indium(II) sulfide [C2/m, no. 12] was studied in vdW-DF-cx (remark: without LO-TO splitting), where its highest-frequency Γ mode without LO–TO splitting equals 288 1/cm. When InS (Pnnm) is measured, the highest zone-centre phonon is 317.6 cm⁻¹ (single crystal, 300 K, Raman scattering).
zinc-blende Si0.5Ge0.5 (at p = 3 GPa) was studied in DFT-LDA (remark: without LO-TO splitting), where its highest-frequency Γ mode without LO–TO splitting equals 426 1/cm. Measurements on Si0.5Ge0.5 (diamond-type random alloy, Fd-3m) find a highest zone-centre phonon of 490 cm⁻¹ (film, 300 K, Raman scattering).
Within rev-vdW-DF2, TaAs [I41md] (remark: without LO-TO splitting) is found to have a highest-frequency Γ mode without LO–TO splitting of 252 1/cm. In the lab, it shows a highest zone-centre phonon of 260.9 cm⁻¹ (non-centrosymmetric body-centred tetragonal, single crystal, 300 K, polarized Raman scattering).
Within PET-OMat-S (machine-learned potential), CaFe2P2 [I4/mmm] (remark: without LO-TO splitting) is found to have a highest-frequency Γ mode without LO–TO splitting of 413 1/cm.
Na2TaNbO6 [Pmm2] was studied in SevenNet-l3i5 (machine-learned potential) (remark: without LO-TO splitting), where its highest-frequency Γ mode without LO–TO splitting equals 849 1/cm.
zirconium(III) nitride [P63/mmc, no. 194] (uniaxial strain ε = +1% along [0001]) was studied in DFT (r2SCAN) (remark: without LO-TO splitting), where its highest-frequency Γ mode without LO–TO splitting equals 603 1/cm.
Within MACE-MPA-0 (machine-learned potential), Al2RuLa3O9 [P4/mmm, no. 123] (remark: without LO-TO splitting) is found to have a highest-frequency Γ mode without LO–TO splitting of 756 1/cm.
ordered Sn0.1875Ge0.8125 [P3m1, no. 156] was studied in DFT (PBE) (remark: without LO-TO splitting), where its highest-frequency Γ mode without LO–TO splitting equals 262 1/cm.
ScBN2 [P3m1] was studied in DFT (PBEsol) (remark: without LO-TO splitting), where its highest-frequency Γ mode without LO–TO splitting equals 1065 1/cm.
zirconium trisulphide [P21/m, no. 11] (+1% (001) biaxial strain) was studied in r2SCAN+D3(BJ) (remark: without LO-TO splitting), where its highest-frequency Γ mode without LO–TO splitting equals 542 1/cm. Experiment gives unstrained ZrS3 (P21/m) a highest zone-centre phonon of 527 cm⁻¹ (298 K, Ag mode, Raman).
Within PET-OMat-S+D3(BJ) (machine-learned potential), wurtzite ZnS [P63mc] (+0.75% uniaxial strain along [0001]) (remark: without LO-TO splitting) is found to have a highest-frequency Γ mode without LO–TO splitting of 333 1/cm. In the lab, unstrained ZnS (F-43m) shows a highest zone-centre phonon of 277 cm⁻¹ (Raman scattering at room temperature).
InAuSeTe [P3m1, no. 156] was studied in PBE+D3 (remark: without LO-TO splitting), where its highest-frequency Γ mode without LO–TO splitting equals 213 1/cm.